How well do first-principles methods describe NaLi3GeO4 (I41/a)?

Volume: calculated: r2SCAN meta-GGA 10.72 Å³/atom | experiment: 10.90 Å³/atom (293 K, diffraction)